{"compound": "monoclinic Ti1 W4(001) slab", "space_group": "#12", "system": "8.2 Å thick layer", "method": "PBE", "work function [eV]": 4.09}
{"compound": "trigonal Cr1 Hf1 N3 Nb1", "space_group": "#156", "system": "neutral vacant Cr site (Va_Cr), vs. pure elements, 24 atoms/cell", "method": "PBE", "formation energy [eV]": -0.31}
{"compound": "WSSe", "space_group": "P-6m2", "system": "neutral S vacancy (site 1 of 2), 48-atom cell", "method": "PBE0@PBE", "calculated widest gap near the Fermi level [eV]": 1.488, "calculated gap between filled and empty levels [eV]": 1.488, "experiment": "WSSe (P3m1): optical gap 1.84 eV (film, 1 layer, photoluminescence band centre)"}
{"compound": "orthorhombic iridium monosilicide", "system": "Ga atom occupying a Si lattice site (Ga_Si), 1/16 substitution", "method": "PBE", "substitution energy [eV]": 0.77}
{"compound": "hcp palladium", "space_group": "#194", "method": "PW91", "density of states within about 0.2 eV of the Fermi level [states/eV per atom]": 2.291, "mean Fermi velocity [10⁵ m/s]": 2.314}
{"compound": "YF3", "space_group": "Pm-3m", "system": "Mn substituting for Y, 1 in 8", "method": "r²SCAN", "net spin moment of the cell [μB]": 4, "largest spin moment on one atom [μB]": 3.820}
{"compound": "Br1 I1 S2 Sb2", "system": "Se atom occupying an I lattice site (Se_I) in a sheet, 25% Se doping", "method": "PBE", "net spin moment of the cell [μB]": 0.999, "largest spin moment on one atom [μB]": 0.288}
{"compound": "tetragonal Hf1 O8 Zr3", "space_group": "#111", "system": "Y atom occupying a Zr lattice site (Y_Zr) (site 1 of 2), 1/6 substitution", "method": "PBE", "lattice constant a [Å]": 5.167, "lattice constant c [Å]": 5.246, "mean distance from the doped site to its 4 nearest neighbours [Å]": 2.270, "change in volume per atom [%]": 1.906}
{"compound": "hexagonal silver arsenide", "space_group": "#194", "method": "PBE", "density of states within about 0.2 eV of the Fermi level [states/eV per atom]": 0.328}
{"compound": "alpha-quartz germania", "space_group": "#152", "method": "HSE06@PBE", "calculated widest gap near the Fermi level [eV]": 5.276, "calculated gap between filled and empty levels [eV]": 5.276, "experiment": "band gap 6.6 eV (hexagonal, quartz type)"}
{"compound": "monoclinic C1 Ge7 Si8", "space_group": "#6", "method": "r²SCAN", "remark": "doubtful: it includes the strain energy of another functional's geometry", "formation energy [eV/atom]": 0.15}
{"compound": "trigonal Ga1 In3 S1 Se3", "space_group": "#156", "system": "Hg atom occupying a Ga lattice site (Hg_Ga), (0001) biaxial strain ε_∥ = -1.6% (ordered-cell indexing), 1 of 4 sublattice sites", "method": "PBE+D3(BJ)", "remark": "doubtful: the moment doesn't fit the electron count, so bands are partly filled on this k-mesh", "net spin moment of the cell [μB]": 0.555, "largest spin moment on one atom [μB]": 0.030}
{"compound": "Nb2SSe3", "system": "sheet", "method": "r²SCAN+rVV10", "remark": "doubtful", "density of states within about 0.4 eV of the Fermi level [states/eV per atom]": 0.625}
{"compound": "monoclinic As2 Ga5 P2 Sb1(010) slab", "space_group": "#8", "system": "4.0 Å thick layer", "method": "LDA", "electron affinity [eV]": 3.84}
{"compound": "Pb3STe2", "space_group": "I4/mmm", "system": "(100) surface, 8.9 Å film", "method": "PBE", "electron affinity [eV]": 3.95}
{"compound": "trigonal Mg1 S1 Se1 Zn1(11-20) slab", "space_group": "#156", "system": "8.1 Å thick layer", "method": "PBE0@PBE", "electron affinity [eV]": 2.96}
{"compound": "tetragonal Cu2 Fe1 Ge1 S4", "space_group": "#121", "system": "Nb atom occupying a Ge lattice site (Nb_Ge), 1/4 substitution", "method": "SevenNet-0 (machine-learned potential)", "remark": "not the ground state", "substitution energy [eV]": -0.80}
{"compound": "trigonal Ga2 Se1 Te1", "space_group": "#156", "system": "sheet, 1-layer", "method": "HSE06@PBE", "remark": "doubtful", "ionization potential [eV]": 5.80}
{"compound": "alpha-cadmium sulphate", "space_group": "#31", "method": "PBE+D3(BJ)", "remark": "doubtful: it includes the strain energy of another functional's geometry", "formation energy [eV/atom]": -1.32, "experiment": "formation enthalpy -933.2 kJ/mol (powder, standard thermochemical table)"}
{"compound": "wurtzite CdTe", "space_group": "P63mc", "system": "(10-10) surface, 12.1 Å film", "method": "r²SCAN", "ionization potential [eV]": 5.54, "experiment": "CdTe (F-43m): ionisation energy 5.9 eV (sum of gap and electron affinity)"}
{"compound": "Al4P3N", "space_group": "P-43m", "method": "PBE", "calculated band gap [eV]": 0.61}
{"compound": "MnP-type nickel monosilicide(001) slab", "system": "11.2 Å thick layer", "method": "AM05", "remark": "doubtful: it includes the strain energy of another functional's geometry", "surface energy [J/m2]": 2.22}
{"compound": "orthorhombic rubidium trisulfide", "space_group": "#36", "method": "PET-OMAD-S (machine-learned potential)", "volume [Å³/atom]": 29.2, "experiment": "volume 30.28 Å³/atom (diffraction)"}
{"compound": "Ba2TiSnO6", "space_group": "P4mm", "method": "LDA", "volume [Å³/atom]": 13.0}
{"compound": "orthorhombic Mo1 Ta1(010) slab", "space_group": "#65", "system": "9.3 Å thick layer", "method": "LDA", "density of states within about 0.2 eV of the Fermi level [states/eV per atom]": 0.813}
{"compound": "hexagonal Li3P", "space_group": "P63/mmc", "system": "(11-20) surface, 8.5 Å film", "method": "PBE+D3", "ionization potential [eV]": 4.09}
{"compound": "hexagonal Hf1 N2 W1", "space_group": "#187", "system": "Cr atom occupying a W lattice site (Cr_W), 1/9 substitution", "method": "PBEsol", "substitution energy [eV]": 0.41}
{"compound": "rock-salt yttrium mononitride(001) slab", "space_group": "#225", "system": "9.8 Å thick layer", "method": "PBEsol", "electron affinity [eV]": 3.05}
{"compound": "pyrite-type CdS2(001) slab", "space_group": "#205", "system": "9.4 Å thick layer", "method": "PBEsol", "electron affinity [eV]": 3.96}
{"compound": "orthorhombic Al5 N1 P4(100) slab", "space_group": "#44", "system": "7.5 Å thick layer", "method": "HSE06@PBE", "calculated band gap [eV]": 2.26}
{"compound": "InAlPSb", "space_group": "R3m", "method": "r²SCAN", "calculated band gap [eV]": 0.40}
{"compound": "rhombohedral Mg1 O2 Zn1(11-20) slab", "space_group": "#166", "system": "9.1 Å thick layer", "method": "rigid-ion Morse (force field)", "surface energy [J/m2]": 1.97}